{"formula": "Rh2Si2U", "sg": "Fmmm, #69", "case": "biaxial ε∥ = +0.75%, (110) plane", "xc": "SevenNet-l3i5 (machine-learned potential)", "volume per atom [Å3/atom]": 16.5, "expt.": "unstrained Rh2Si2U (I4/mmm): volume = 16.08 Å³/atom (diffraction)"}
{"formula": "AlCo3Mo2", "sg": "P4/mmm, #123", "xc": "PBEsol", "volume per atom [Å3/atom]": 12.1}
{"formula": "HfMnGa", "sg": "I4mm", "xc": "PBEsol", "elastic stiffness constant C44 [GPa]": 79.72, "ν_VRH": 0.308, "longitudinal sound velocity vl (polycrystalline) [km/s]": 4.785, "transverse elastic wave velocity in the polycrystal [km/s]": 2.520, "ΘD (elastic) [K]": 339.8}
{"formula": "GeH3BCl5NSi", "sg": "P21/m", "xc": "HSE06+D3(BJ)", "calculated E_gap [eV]": 6.23}
{"formula": "Al4CrFe5", "sg": "P4/mmm, #123", "case": "uniaxially strained by +1.5% along [001]", "xc": "PBEsol", "volume per atom [Å3/atom]": 11.3}
{"formula": "Cd4SnTe5", "sg": "Imm2, #44", "xc": "r2SCAN", "enthalpy of formation [eV per atom]": -0.43}
{"formula": "C22H12N2O2S", "sg": "P-1, #2", "case": "P = 4 GPa", "xc": "r2SCAN+D3(BJ)", "remark": "doubtful", "electron band mass [m₀]": 3.76}
{"formula": "BeGeHgSe4", "sg": "I-4, #82", "xc": "PBEsol", "K0 [GPa]": 43}
{"formula": "AuRh7", "sg": "Fm-3m, #225", "case": "uniaxially strained by +2.4% along [110]", "xc": "AM05", "DOS within ~0.2 eV of EF [states/eV per atom]": 1.718}
{"formula": "Nb3O8Pd", "sg": "Cm, #8", "xc": "SevenNet-0 (machine-learned potential)", "lowest zone-centre optic mode frequency (negative when imaginary) [cm-1]": 32.81}
{"formula": "chlorothiazide form I (C7H6ClN3O4S2)", "case": "biaxial ε∥ = +1%, (001) plane", "xc": "HSE06+D3", "remark": "doubtful", "electron band mass [m₀]": 4.62}
{"formula": "ZrSnS2Se2", "sg": "P3m1", "xc": "rev-vdW-DF2", "electron band mass [m₀]": 0.42}
{"formula": "Cl6TiZn", "sg": "Fm-3m, #225", "xc": "vdW-DF", "ν_VRH": 0.337, "longitudinal sound velocity vl (polycrystalline) [km/s]": 4.769, "transverse elastic wave velocity in the polycrystal [km/s]": 2.366, "ΘD (elastic) [K]": 255.0}
{"formula": "BaO12Sc2Te4", "sg": "P-1, #2", "case": "uniaxial [100] strain of -3.6%, laterally clamped", "xc": "mBEEF", "photon energy at which the absorption coefficient reaches 10 μm⁻¹ [eV]": 4.213, "optical reflectivity at a wavelength of 589 nm [%]": 11.92, "refractive index n (λ = 589 nm)": 2.055, "imaginary refractive index (589 nm)": 0.000, "refractive index n (λ = 193 nm)": 2.290, "imaginary refractive index (193 nm)": 1.230}
{"formula": "C14H24Sn2", "sg": "C2/m, #12", "case": "constrained to the C14H24Ge2 lattice", "xc": "HSE06+D3", "calculated E_gap [eV]": 5.57}
{"formula": "CdLaOP", "sg": "R-3m, #166", "xc": "r2SCAN", "K0 [GPa]": 86}